Computed values

Au6CdZrSeS5 (P1) by GGA-PBEsol -> hole mass (harmonic mean over directions) 1.548 m_e, energy of mixing from Au6CdZrSe6 and Au6CdZrS6 in the R3 structure 4.200 meV/atom
CoAl$_{6}$ (I4/mmm, no. 139), Cu$_{\mathrm{Co}}$ defect, 1/5 substitution by LDA -> density of states within about 0.4 eV of the Fermi level 0.429 states/eV per atom
YRu$_{2}$Si$_{2}$ (I4/mmm, no. 139), neutral V$_{\mathrm{Ru}}$ defect, supercell size: 25 atoms, reference: pure elements by r²SCAN -> formation energy 2.63 eV
PbSb2O6-type SrSb2O6 (P-31m), neutral O interstitial, 27-atom cell by HSE06@PBE -> calculated widest gap near the Fermi level 3.764 eV, calculated gap between filled and empty levels 3.764 eV [experimental value: undoped SrSb2O6 (P-31m): band gap = 5.0 eV (powder, optical)]
(100) Ru$_{3}$Co surface (Imm2, no. 44), 8.0-Å-thick slab by PET-OMat-S (machine-learned potential) -> surface energy 2.93 J/m²
rutile (titanium(IV) oxide), (100) face, 11.5-Å-thick slab by rSCAN -> calculated band gap 2.47 eV [experimental value: bulk TiO2 (rutile, P42/mnm): band gap = 3.0 eV]
Sr$_{3}$CaZn$_{2}$N$_{4}$ (Amm2, no. 38) by MACE-MPA-0 (machine-learned potential) -> formation energy -0.63 eV per atom
Hf$_{2}$N$_{2}$O (I4/mmm, no. 139), neutral V$_{\mathrm{Hf}}$ defect, 25-atom supercell by GGA-PBEsol (remark: doubtful: the moment doesn't fit the electron count, so bands are partly filled on this k-mesh) -> net spin moment of the cell 3.063 μB, largest spin moment on one atom 0.309 μB
(110) B3 aluminum monophosphide surface, 3.8-Å-thick slab by GGA-PBE -> calculated smallest direct gap 2.428 eV [experimental value: bulk AlP (F-43m): smallest direct gap = 3.56 eV (300 K)]
Ag$_{4}$Zn$_{2}$Si$_{2}$S$_{5}$O$_{3}$ (P1, no. 1) by HSE06@PBE -> calculated band gap 2.00 eV
B$_{3}$As$_{2}$Sb (Imm2, no. 44), Si$_{\mathrm{As}}$ defect, 1/10 substitution by LDA -> lattice constant a 3.450 Å, lattice constant b 10.37 Å, lattice constant c 4.907 Å, mean distance from the doped site to its 4 nearest neighbours 2.038 Å, change in volume per atom -0.514 %
(110) thortveitite-type cadmium diarsenate surface (C2/m, no. 12), 16.4-Å-thick slab by LDA -> ionization potential 7.54 eV